DFT results

1. MgPb<sub>2</sub>SnTe<sub>4</sub> (P2/m): HISS calculated widest gap near the Fermi level 0.510 eV, calculated gap between filled and empty levels 0.510 eV
2. CdF<sub>2</sub> (P4<sub>2</sub>/mnm): HSE calculated widest gap near the Fermi level 4.947 eV, calculated gap between filled and empty levels 4.947 eV; vs lab value: CdF2 (Fm-3m): band gap = 8.0 eV (approximate value)
3. Mg<sub>3</sub>Ga<sub>2</sub>GeO<sub>8</sub> (Cm), neutral Va<sub>O</sub> (site 4 of 8), 28 atoms per supercell: GGA-PBEsol calculated widest gap near the Fermi level 0.962 eV, calculated gap between filled and empty levels 0.962 eV
4. enargite Cu<sub>3</sub>AsS<sub>4</sub>, Hg<sub>Cu</sub> (site 1 of 2), on 1 of 12 sublattice sites: HSE (remark: doubtful) calculated widest gap near the Fermi level 0.737 eV; vs lab value: undoped Cu3AsS4 (Pmn21): band gap = 1.24 eV
5. IrPTe (Pca21), Se substituting for P, 1 in 8: r2SCAN+D3(BJ) calculated widest gap near the Fermi level 0.641 eV, calculated gap between filled and empty levels 0.000 eV
6. ordered Cs<sub>0.4</sub>Li<sub>0.6</sub>At (C2/m), Mn<sub>Li</sub> (6-fold site), on 1 of 9 sublattice sites: B1WC calculated widest gap near the Fermi level 2.087 eV, calculated gap between filled and empty levels 1.169 eV, net spin moment of the cell 6 μB, largest spin moment on one atom 4.851 μB
7. NaMnCl3 (R-3), neutral Na vacancy, 30-atom cell: r²SCAN calculated widest gap near the Fermi level 3.044 eV, calculated gap between filled and empty levels 0.000 eV
8. YCuS2 (P21/c), Ca substituting for Y, 1 in 8: HSE calculated widest gap near the Fermi level 2.350 eV, calculated gap between filled and empty levels 0.000 eV
9. CsGeBiBr6 (P312), Te substituting for Br, 1 in 18: HSE calculated widest gap near the Fermi level 1.838 eV, calculated gap between filled and empty levels 1.361 eV, net spin moment of the cell 1 μB, largest spin moment on one atom 0.556 μB
10. ordered Cs<sub>0.5</sub>Rb<sub>0.5</sub>Te<sub>0.5</sub>Se<sub>0.5</sub> (P3m1): TM calculated widest gap near the Fermi level 0.822 eV, calculated gap between filled and empty levels 0.822 eV
11. Cd3ZnSe3Te (R3m), neutral Te vacancy, 32-atom cell: HSE calculated widest gap near the Fermi level 2.044 eV, calculated gap between filled and empty levels 2.044 eV
12. Cs2MgH4 (I4/mmm), neutral O interstitial, 63-atom cell: r2SCAN+rVV10 calculated widest gap near the Fermi level 3.556 eV, calculated gap between filled and empty levels 3.556 eV
13. ordered GaP<sub>0.875</sub>As<sub>0.125</sub> (Fmm2): HLE16 calculated widest gap near the Fermi level 2.101 eV, calculated gap between filled and empty levels 2.101 eV
14. ZnIn<sub>2</sub>SnP<sub>4</sub> (I-42m), Cd<sub>In</sub>, on 1 of 8 sublattice sites: HSE calculated widest gap near the Fermi level 1.382 eV, calculated gap between filled and empty levels 0.000 eV
15. In3Al5PAs7 (R3m): OFR2 calculated widest gap near the Fermi level 0.816 eV, calculated gap between filled and empty levels 0.816 eV
16. ordered Mg<sub>0.125</sub>Cd<sub>0.75</sub>Zn<sub>0.125</sub>Se (I-4m2): SCAN0 calculated widest gap near the Fermi level 2.586 eV, calculated gap between filled and empty levels 2.586 eV
17. tetragonal K₂RbTeH (P4/mmm), substitutional Se impurity at the Te site (SeTe), 1/8 substitution: M06-2X calculated widest gap near the Fermi level 5.396 eV, calculated gap between filled and empty levels 5.396 eV
18. Zr2N2S (P-3m1): r²SCAN calculated widest gap near the Fermi level 0.898 eV, calculated gap between filled and empty levels 0.898 eV; vs lab value: Zr2N2S (P63/mmc): optical gap = 2.9 eV (film, nanostructure, 99 nm, ellipsometry)
19. Ba<sub>8</sub>AgAs<sub>5</sub> (I-4), Ge<sub>As</sub> (site 1 of 2), 20% Ge substitution: B1WC calculated widest gap near the Fermi level 0.551 eV, calculated gap between filled and empty levels 0.000 eV, net spin moment of the cell 1 μB
20. ordered In<sub>0.5</sub>Ga<sub>0.5</sub>As (Pmm2), Al<sub>In</sub> (site 1 of 2), on 1 of 6 sublattice sites: HSE calculated widest gap near the Fermi level 0.919 eV, calculated gap between filled and empty levels 0.919 eV; vs lab value: undoped In0.5Ga0.5As (alloy, F-43m): band gap = 0.75 eV
21. SrZnO<sub>2</sub> (Pna2<sub>1</sub>), N<sub>O</sub> (site 1 of 2), on 1 of 16 sublattice sites: B3LYP (remark: doubtful: it relaxed to a cell whose proportions differ from the given one's by over 8%) calculated widest gap near the Fermi level 2.653 eV, calculated gap between filled and empty levels 2.653 eV, net spin moment of the cell 1 μB, largest spin moment on one atom 0.708 μB; vs lab value: SrZnO2 (Pnma): band gap = 3.95 eV (nanostructure, optical absorption edge)
22. Sr<sub>3</sub>NiIrO<sub>6</sub> (R-3c), neutral Ir<sub>i</sub>, 44 atoms per supercell: HSE calculated widest gap near the Fermi level 1.399 eV, calculated gap between filled and empty levels 0.205 eV, net spin moment of the cell 11 μB, largest spin moment on one atom 1.728 μB
23. In4As3Sb (P1), neutral O interstitial, 32-atom cell: HSE calculated widest gap near the Fermi level 0.354 eV, calculated gap between filled and empty levels 0.354 eV
24. NaAgTl<sub>2</sub>F<sub>6</sub> (R3), In<sub>Tl</sub> (6-fold site), on 1 of 6 sublattice sites: HSE calculated widest gap near the Fermi level 3.845 eV, calculated gap between filled and empty levels 3.845 eV
25. Cs<sub>2</sub>KRhF<sub>6</sub> (Fm-3m), neutral Cs<sub>K</sub>, 40 atoms per supercell: evGW0@r2SCAN calculated widest gap near the Fermi level 6.549 eV, calculated gap between filled and empty levels 6.549 eV
26. ordered Sn<sub>0.5</sub>Ge<sub>0.5</sub>Se, neutral Va<sub>Ge</sub> (site 1 of 2) in a sheet, 32 atoms per supercell: HSE (remark: doubtful: the k-mesh, or the interpolation on it, may be too coarse) calculated widest gap near the Fermi level 0.798 eV
27. ordered Cd<sub>0.875</sub>Zn<sub>0.125</sub>S<sub>0.625</sub>Se<sub>0.375</sub> (P3m1): LDA calculated widest gap near the Fermi level 0.428 eV, calculated gap between filled and empty levels 0.428 eV
28. gamma-GaSe (R3m), Zn substituting for Se (site 2 of 2), 1 in 14: RS-DDH (remark: doubtful) calculated widest gap near the Fermi level 0.802 eV; vs lab value: undoped GaSe (R3m): band gap = 2.1 eV (Photoluminescence)
29. As<sub>2</sub>S<sub>5</sub> (C2/c), Se<sub>S</sub> (site 2 of 3), 10% Se substitution: GW (G0W0@r2SCAN) calculated widest gap near the Fermi level 2.261 eV, calculated gap between filled and empty levels 2.261 eV; vs lab value: undoped As2S5 (amorphous): optical gap = 2.2 eV (optical absorption edge)
30. Zn<sub>3</sub>S<sub>2</sub>Se (P31m): HSE calculated widest gap near the Fermi level 2.966 eV, calculated gap between filled and empty levels 2.966 eV
31. MnBi<sub>2</sub>GeS<sub>6</sub> (R3): HSE (remark: not the ground state; doubtful: the moment doesn't fit the electron count, so bands are partly filled on this k-mesh) calculated widest gap near the Fermi level 0.361 eV, calculated gap between filled and empty levels 0.000 eV, largest spin moment on one atom 3.909 μB
32. MgTa2O6 (P42/mnm), Se substituting for O (site 2 of 2), 1 in 24: DSH calculated widest gap near the Fermi level 4.214 eV, calculated gap between filled and empty levels 4.214 eV; vs lab value: MgTa2O6 (P42/mnm): optical gap = 4.28 eV (at an unstated temperature, from the absorption edge in transmission, on a single crystal)